{"compound": "Zr2AlC", "space_group": "R-3m", "system": "(11-20) surface, 8.2 Å film", "method": "r²SCAN", "surface energy per unit area [J m-2]": 2.2}
{"compound": "(111) Fe2Rh6B surface", "space_group": "Fm-3m, No. 225", "system": "4.5 Å film", "method": "PBEsol", "total magnetic moment per atom [Bohr magnetons per atom]": 1.0}
{"compound": "(100) Na3CrO4 surface", "space_group": "I-42m, No. 121", "system": "12.5 Å film", "method": "PBEsol", "E_vac − EF [eV]": 3.0}
{"compound": "HfPd4In3", "space_group": "I4/mmm, No. 139", "method": "vdW-DF-cx", "remark": "doubtful: the k-mesh, or the interpolation on it, may be too coarse", "DOS within ~0.4 eV of EF [states/eV per atom]": 0.337}
{"compound": "BaSr5O6", "space_group": "C2/m, No. 12", "method": "SevenNet-l3i5 (machine-learned potential)", "remark": "without LO-TO splitting", "highest optical phonon frequency at Γ [cm^-1]": 405}
{"compound": "(110) Mg3TiNi4 surface", "space_group": "P4/mmm, No. 123", "system": "8.4 Å film", "method": "HSE06", "E_vac − EF [eV]": 3.9}
{"compound": "X1-lutetium orthosilicate", "system": "Zn substitutional on Si (Zn_Si), 1 in 4", "method": "HSE06", "theoretical width of the largest electronic gap close to EF [eV]": 4.127, "theoretical HOMO-LUMO gap [eV]": 0.722, "net spin magnetic moment per cell [μB]": 2, "highest spin moment of any atom [μB]": 0.612, "observed": "undoped Lu2SiO5 (C2/c): optical gap = 6.6 eV (8 K)"}
{"compound": "Ba2Ag4SbAs3", "space_group": "C222, No. 21", "system": "Ge substitutional on As (Ge_As) (5-fold site), 1 in 9", "method": "SevenNet-0 (machine-learned potential)", "energy of substitution [eV]": 0.5}
{"compound": "Sr2HfPbO6", "space_group": "P2_1/c, No. 14", "method": "HISS", "remark": "doubtful", "hole conductivity effective mass (directional harmonic mean) [m0]": 0.869}
{"compound": "CsGeO6I", "space_group": "P312, No. 149", "system": "neutral H interstitial (H_i), 27-atom cell", "method": "BLYP", "net spin magnetic moment per cell [μB]": 1, "highest spin moment of any atom [μB]": 0.187}
{"compound": "VMoMnFeAl", "space_group": "R3m, No. 160", "system": "Ga substitutional on Al (Ga_Al), 1 in 7", "method": "MACE-MPA-0 (machine-learned potential)", "energy of substitution [eV]": 0.3}
{"compound": "bcc vanadium", "method": "r²SCAN", "K0 [GPa]": 194, "observed": "bulk modulus = 158.9 GPa (X-ray diffraction in a diamond anvil cell)"}